{"compound": "Ti3Bi", "space_group": "P63/mmc", "method": "SevenNet-l3i5 (machine-learned potential)", "remark": "without LO-TO splitting", "highest-frequency Γ mode without LO–TO splitting [cm^-1]": 222}
{"compound": "cubic perovskite barium zirconate", "system": "(111)-plane biaxial strain: +1%", "method": "GGA-PBE", "remark": "without LO-TO splitting", "highest-frequency Γ mode without LO–TO splitting [cm^-1]": 464, "measured": "unstrained BaZrO3 (cubic perovskite, Pm-3m): highest zone-centre phonon 516 cm⁻¹ (single crystal, infrared reflectivity with Kramers-Kronig analysis)"}
{"compound": "Fe3Ag", "space_group": "Pm-3m", "method": "GGA-PBEsol", "remark": "without LO-TO splitting", "highest-frequency Γ mode without LO–TO splitting [cm^-1]": 280}
{"compound": "B2 nickel monoaluminide", "method": "PET-OMAD-S (machine-learned potential)", "remark": "without LO-TO splitting", "highest-frequency Γ mode without LO–TO splitting [cm^-1]": 297}
{"compound": "InTaO4 (indium tantalate)", "space_group": "I41/amd", "method": "GGA-PBEsol", "remark": "without LO-TO splitting", "highest-frequency Γ mode without LO–TO splitting [cm^-1]": 873, "measured": "InTaO4 (P2/c): highest zone-centre phonon 829 cm⁻¹ (powder, Raman scattering)"}
{"compound": "NaLuS2", "space_group": "R-3m", "system": "+4.5% uniaxial strain along [1-100]", "method": "GGA-PBEsol", "remark": "without LO-TO splitting", "highest-frequency Γ mode without LO–TO splitting [cm^-1]": 275}
{"compound": "rock-salt SnSb", "space_group": "Fm-3m", "method": "GGA-PBEsol", "remark": "without LO-TO splitting", "highest-frequency Γ mode without LO–TO splitting [cm^-1]": 87}
{"compound": "VZn3", "space_group": "Pm-3m", "method": "GGA-PBE", "remark": "without LO-TO splitting", "highest-frequency Γ mode without LO–TO splitting [cm^-1]": 260}
{"compound": "WCrS2Se2", "space_group": "P3m1", "system": "(0001)-plane biaxial strain: -2%", "method": "PBE+D3(BJ)", "remark": "without LO-TO splitting", "highest-frequency Γ mode without LO–TO splitting [cm^-1]": 475}
{"compound": "Ca3Ga", "space_group": "Fm-3m", "method": "LDA", "remark": "without LO-TO splitting", "highest-frequency Γ mode without LO–TO splitting [cm^-1]": 195}
{"compound": "HgZnSe2", "space_group": "P63mc", "method": "SevenNet-l3i5+D3(BJ) (machine-learned potential)", "remark": "without LO-TO splitting", "highest-frequency Γ mode without LO–TO splitting [cm^-1]": 208}
{"compound": "CuAu-ordered Ga2SbAs", "space_group": "P-4m2", "system": "+1.5% biaxial strain in the (100) plane", "method": "r²SCAN", "remark": "without LO-TO splitting", "highest-frequency Γ mode without LO–TO splitting [cm^-1]": 237}